As measured, B2O3 (α, hexagonal, P3121) has a band gap of 9.0 eV. beta-B2O3 (Cmc21) was studied in HSE06, where its calculated band gap equals 10.73 eV.
Within DD-RSH-CAM with spin-orbit coupling, Cs3KHBr5 (P63/m) is found to have a calculated band gap of 7.36 eV.
AgLiSb$_{2}$Sr$_{2}$ (Pmmn, orthorhombic) was studied in HSE06, where its calculated band gap equals 0.90 eV.
CaNi$_{2}$P$_{2}$ (I4/mmm, tetragonal) was studied in r²SCAN, where its calculated band gap equals 0.00 eV.
CdInLuRh$_{3}$ (P3m1, trigonal) was studied in PBE, where its calculated band gap equals 0.00 eV.
NaPb$_{2}$S$_{4}$Sb (C2, monoclinic) was studied in HSE06, where its calculated band gap equals 0.73 eV.
Within r2SCAN+U, CaCo$_{2}$O$_{4}$ (P2$_{1}$/m, monoclinic) is found to have a calculated band gap of 2.75 eV.
Within DD-r2SCANH with spin-orbit coupling, BaC4O4 (I41/a) is found to have a calculated band gap of 5.49 eV.
In the lab, Mn2O3 (ζ, perovskite, P-1) shows a band gap of 0.45 eV (direct). Within r2SCAN+U, Mn2O3 (C2/c) is found to have a calculated band gap of 1.07 eV.
KPSiTe (Cc, monoclinic) was studied in r2SCAN+rVV10, where its calculated band gap equals 1.50 eV.
Bi$_{3}$Ca$_{3}$La (R3c, rhombohedral) was studied in r2SCAN+rVV10, where its calculated band gap equals 0.36 eV.
Experimentally, CaTaO2N (alloy, Pnma) has a band gap of 2.44 eV. Within DD-r2SCANH with spin-orbit coupling, CaTaO2N (Cmc21) is found to have a calculated band gap of 3.74 eV.
In the lab, Ag2S (monoclinic phase I (distorted anti-PbCl2 type), P21/c) shows a band gap of 0.9 eV (synchrotron IR transmission). Within HSE06, Ag$_{2}$S (Cmcm, orthorhombic) is found to have a calculated band gap of 1.88 eV.
Within HSE06, barite-type ClO$_{4}$Rb is found to have a calculated band gap of 7.73 eV.
As measured, KSbSn (P63mc) has a band gap of 0.54 eV (powder, diffuse reflectance). KSbSn (P6$_{3}$mc, hexagonal) was studied in HSE06, where its calculated band gap equals 0.69 eV.
AuI$_{2}$K (I-42m, tetragonal) was studied in HSE06, where its calculated band gap equals 3.03 eV.